DFT results

Crystal & Symmetry & System & Method & Remark & Result & observed \\
\hline
VPtSe4 & C2/m & sheet, 1 layer & rVV10 & - & cleaving energy 0.5 J/m2 & - \\
WPt8 & I4/mmm & Pd substituting for Pt (next to 10 Pt and 2 W), 1 in 24 & PBEsol & - & substitution energy E_sub 0.0 eV & - \\
rhombohedral hafnium niobium chromium nitride Hf2NbCr2N5 & R3m, no. 160 & oxygen substitutional on nitrogen (next to 3 Hf and 3 Nb), 1-in-20 replacement & PBEsol+DMFT & - & largest screened d-shell local moment in the paramagnetic phase 2.782 Bohr magnetons; largest instantaneous d-electron local moment 3.020 Bohr magnetons & - \\
tetragonal barium vanadium nickel arsenide BaVNiAs2 & I-4m2, no. 119 & - & BEEF-vdW & - & density of states within about 0.4 eV of the Fermi energy 0.557 states/eV per atom; spin polarisation of the electronic states near the Fermi level 43.30 %; maximum spin magnetic moment on a single atom 1.230 Bohr magnetons & - \\
hexagonal disodium peroxide & P6_3/mmc, no. 194 & nitrogen substitutional on oxygen, 1-in-16 replacement & HSE06 & doubtful: it includes the strain energy of another functional's geometry & substitution energy E_sub 3.6 eV & - \\
Zr5CoPb3 & P63/mcm & - & rev-vdW-DF2 & - & density of states within about 0.4 eV of the Fermi energy 0.908 states/eV per atom & - \\
rhombohedral barium yttrium oxide Ba3Y4O9 & R3, no. 146 & antimony substitutional on yttrium (site 3 of 4), 1-in-8 replacement & PBEsol & - & calculated width of the largest electronic gap close to EF 2.385 eV; calculated HOMO-LUMO gap 2.385 eV & undoped Ba3Y4O9 (R3): band gap 5.59 eV (powder, diffuse reflectance) \\
K2Ag2ZrS4 & C2 & neutral S vacancy, 36-atom cell & r2SCAN & - & calculated width of the largest electronic gap close to EF 2.317 eV; calculated HOMO-LUMO gap 2.317 eV & - \\